First-principles data

BaGdO (space group P4/nmm) | r2SCAN | volume 35.0 Å³ per atom
ordered Hg0.5Zn0.5F2 (space group Cmc21) | r2SCAN | volume 13.4 Å³ per atom
NiPdF4 (space group P21/c) | r²SCAN+U | volume 12.4 Å³ per atom
FeSe (space group P42/mnm) | r2SCAN | magnetic moment 0.00 μB per atom
BiSi2Se6 (space group P21) | r²SCAN+rVV10 | formation energy -0.42 eV per atom
CoHf2Se6 (space group C2/m) | r²SCAN+rVV10 | formation energy -1.11 eV per atom
LiBeSbO4 (space group Pnma) | r²SCAN+rVV10 | magnetic moment 0.00 μB per atom
RbNaCoMnSe3 (space group Cm) | r2SCAN | density 4.04 g/cm³ | energy above competing phases 37 meV/atom | cohesive energy 3.44 eV/atom
SrCaMoTe4 (space group P-1) | r2SCAN | volume 33.3 Å³ per atom
W11Pt (space group Pmma), spin polarisation off | r2SCAN | formation energy 0.06 eV per atom
NaFe3Pt2O9 (space group R-3c) | r²SCAN+U (remark: the magnetic order is undecided) | largest atomic moment 3.80 μB | magnetisation 0.35 T | lead of parallel spins over the best other order -227 meV per magnetic atom
RhSbTeO6 (space group P-31c) | r²SCAN+rVV10 | volume 12.0 Å³ per atom
ordered W0.8Mo0.2 (space group I4/m), (321) surface | r2SCAN | work function 4.17 eV
MgSn2O5 (space group Pm), no spin | r²SCAN+U+rVV10 | density 6.22 g/cm³
LiCu3Ga4S8 (space group P-4) | r2SCAN | density 4.04 g/cm³ | energy above competing phases 3 meV/atom | cohesive energy 3.85 eV/atom
Ta3Fe2Si (space group Pc) | r2SCAN | density 12.91 g/cm³ | energy above competing phases 28 meV/atom | cohesive energy 6.65 eV/atom | states at Fermi level 0.63 per eV per atom
Fe2V2O7 (space group Fdd2) | r²SCAN+U | formation energy -2.08 eV per atom
Co2V2O7 (space group Fdd2) | r²SCAN+U | shear modulus 28 GPa | Young's modulus 75 GPa
GaSe (space group P-6m2) | DD-r²SCANH with spin-orbit coupling | computed band gap 2.18 eV; vs measured: band gap 2.1 eV (layered bulk, photoluminescence)
V3MnB8 (space group P6/mmm), double counting: fixed, bands: r2scan, kelvin: 600 | r²SCAN+DMFT at 600 K with a fixed double counting | magnetic ions' share of the states at the poorer edge of the gap by DMFT, taken as 0 if there is no gap or a wide band sets it 0.00 %
YScHfSe5 (space group P1) | r²SCAN+rVV10 | volume 25.9 Å³ per atom
La3Si4 (space group P-4m2) | the learned potential PET-MAD, at its own relaxed structure and not DFT's | volume in a learned potential, at its own relaxed structure 23.76 Å³ per atom | formation energy in a learned potential, at its own relaxed structures -0.768 eV per atom | energy above rivals in a learned potential, at its own relaxed structures 18 meV per atom
Mo2CoB2 (space group P4/mbm) | r2SCAN | density 8.78 g/cm³ | energy above competing phases 78 meV/atom | cohesive energy 6.06 eV/atom | states at Fermi level 0.52 per eV per atom
BaCl2 (space group P63/mmc), (11-23) surface | r²SCAN+rVV10 (remark: perhaps lowered by a distortion) | surface energy 0.35 J/m²